DFT results

stannite Cu2MnSnS4 [I-42m] | DFT (r2SCAN) | atomic volume 20.3 Å³ per atom
ZnTa2N4 [Fd-3m] | DFT (r2SCAN) | atomic volume 11.9 Å³ per atom
Ba3Te2O9 [P63/mmc] | DFT (r2SCAN) | atomic volume 15.3 Å³ per atom [experiment: volume 15.19 Å³/atom (diffraction)]
ZrFeP0.5Si0.5 [Pnma], disordered solid solution | DFT (r2SCAN) | atomic volume 15.0 Å³ per atom
Gd2Si2O7 [P21/c] | DFT (r2SCAN) | atomic volume 11.9 Å³ per atom [experiment: Gd2Si2O7 (P-1): volume 12.29 Å³/atom (diffraction)]
ZrAl8C7 [R-3m] | DFT (r2SCAN) | atomic volume 11.7 Å³ per atom
SbOF3 [P-1] | r2SCAN+rVV10 | atomic volume 15.3 Å³ per atom
InP0.933N0.067 [P63mc], random alloy | r2SCAN+rVV10 | atomic volume 24.7 Å³ per atom
AgInSe1.792S0.208 [I-42d], random alloy | r2SCAN+rVV10 | atomic volume 27.2 Å³ per atom
HgS0.371Te0.629 [F-43m], disordered solid solution | r2SCAN+rVV10 | atomic volume 31.0 Å³ per atom
MnRh0.25Ir0.75 [P4/mmm], disordered solid solution | DFT (r2SCAN) | atomic volume 13.6 Å³ per atom
Ba3In2O5F2 [I4/mmm] | DFT (r2SCAN) | atomic volume 16.7 Å³ per atom